DFT results

Task: estimate the r2SCAN result for CuLiIBr in P3m1.
Answer: bulk modulus 28 GPa

Q: What does LDA (VWN) give for ordered Ta0.5Nb0.5WS2Se2 in P-6m2 (biaxially strained by +1.6% in the (0001) plane) (remark: doubtful: it includes the strain energy of another functional's geometry)?
A: The energy relative to the unstrained cell is 15.72 meV/atom.

In experiments on unstrained Al2Ca (Fd-3m), the volume is 21.49 Å³/atom (diffraction).
Q: What does PBEsol give for C15 Al2Ca (biaxially strained by +2% in the (001) plane)?
A: The volume is 21.5 Å³ per atom.

Q: What does PBE give for ReRu3 in P63/mmc (+2.25% biaxial strain in the (10-10) plane, other dimensions held)?
A: The density of states within about 0.2 eV of the Fermi level is 0.738 states/eV per atom.

Q: What does GFN1-xTB (tight binding) give for ordered W0.5Mo0.5SSe in P3m1?
A: The hole mass (harmonic mean over directions) is 0.674 m_e.

Task: estimate the PBE result for KAsF6 in R-3 (remark: doubtful).
Answer: lattice constant a 5.628 Å

Q: What does SevenNet-0 (machine-learned potential) give for ordered MgS0.5Se0.5 in R3m?
A: The shear modulus (Hill average) is 17.96 GPa, the Young's modulus (Hill average) is 48.06 GPa, the elastic constant C11 is 77.84 GPa, the elastic constant C12 is 36.19 GPa, the elastic constant C13 is 31.75 GPa and the elastic constant C33 is 89.59 GPa.

Task: estimate the PBE+U result for Ga6Zn11Eu2 in R-3m.
Answer: net magnetic moment 0.00 μB per atom

Experimentally, ScSb (Fm-3m) has a formation enthalpy of -224 kJ/mol (298 K, direct synthesis calorimetry).
Q: What does PBEsol give for rock-salt ScSb in Fm-3m?
A: The formation energy is -1.00 eV per atom.

Task: estimate the PET-OMAD-S (machine-learned potential) result for CdPbSe2 in Cm.
Answer: formation energy -0.50 eV per atom

Q: What does LDA give for InScYN3 in Imm2?
A: The lowest optical phonon at the zone centre (negative if imaginary) is 122.1 cm⁻¹, the mean electronic relative permittivity is 9.450 and the long-wavelength refractive index (mean over directions) is 3.074.

Q: What does rVV10 give for ZrSeTe in P63mc?
A: The calculated band gap is 0.00 eV.

Experiment gives CoSi (P213) a Debye temperature of 625 K (B20, from elastic constants).
Q: What does GFN1-xTB (tight binding) give for B20 CoSi in P213?
A: The longitudinal speed of sound in a polycrystal is 6.818 km/s, the transverse speed of sound in a polycrystal is 3.426 km/s and the elastic Debye temperature is 506.8 K.

Q: What does SevenNet-0+D3(BJ) (machine-learned potential) give for ordered InGa0.5Al0.5O3 in R3 (2 GPa)?
A: The volume is 10.9 Å³ per atom.

Task: estimate the r2SCAN result for dhcp Al in P63/mmc (remark: doubtful).
Answer: mean Fermi velocity 13.51 10⁵ m/s

Q: What does PBE give for MoHfN2 in P-3m1?
A: The volume is 11.0 Å³ per atom.

Task: estimate the PBE+U result for Eu2Cd6Al3 in R-3c.
Answer: net magnetic moment 0.00 μB per atom

Task: estimate the PBEsol result for HfZnO3 in R3c (biaxially strained by -1% in the (11-20) plane).
Answer: calculated band gap 3.50 eV

Experimentally, CuInS2 (I-42d) has a formation enthalpy of -222 kJ/mol (give or take 0.034, from 902 to 1,110 K, by Knudsen-cell mass spectrometry).
Q: What does PBE give for CuInS2 in R3m (remark: doubtful: it includes the strain energy of another functional's geometry)?
A: The formation energy is -0.40 eV per atom.

Task: estimate the HSE06@PBE result for SrGe6N8 in Imm2 (on the lattice of SrSi6N8).
Answer: calculated band gap 4.09 eV

Q: What does LDA give for MgGeSn2O6 in R3?
A: The formation energy is -1.84 eV per atom.

Q: What does r2SCAN give for Cu3F2Br4 in I4/mmm (remark: doubtful: it includes the strain energy of another functional's geometry)?
A: The formation energy is -0.85 eV per atom.

Q: What does PBEsol give for a two-dimensional (2D) nanosheet of PtS2 (in the PtSe2 lattice)?
A: The electron affinity is 4.83 eV.

Task: estimate the PBE+U result for Sr2GdMoO6 in P21/c.
Answer: volume 14.6 Å³ per atom